Computed values

formula & space group & system & theory & work function Φ [eV] & experiment \\
\hline
(111)-oriented Sc$_{2}$PtZn surface & Fm$\bar{3}$m, No. 225 & outermost layer half a layer of Zn, subsurface Sc & r2SCAN & 3.41 & - \\
(10$\bar{1}$0)-oriented Zr$_{5}$MnSb$_{3}$ surface & P$\bar{6}$2m, No. 189 & outermost layer Sb, subsurface Sb and 2 Zr & r2SCAN & 4.00 & - \\
(001)-oriented LaMnSi surface & P4/nmm, No. 129 & outermost layer La, subsurface Si & r2SCAN & 2.40 & LaMnSi (P4/nmm): work function 3.2 eV \\
(311)-oriented spinel CuV$_{2}$S$_{4}$ surface & - & outermost layer 2 S (out of 3 S), subsurface S & r2SCAN & 5.51 & - \\